Simulation summary

Crystal, Space group, Theory, Result
NaInGe₂O₆, "C2/c, monoclinic", HSE06, magnetic moment 0.00 μ_B/atom
YbAg4, I4/m, "the Hubbard-I limit (on PBEsol, with multiplets scaled to measurement)", valency of the f-element ion within the Hubbard-I approximation 2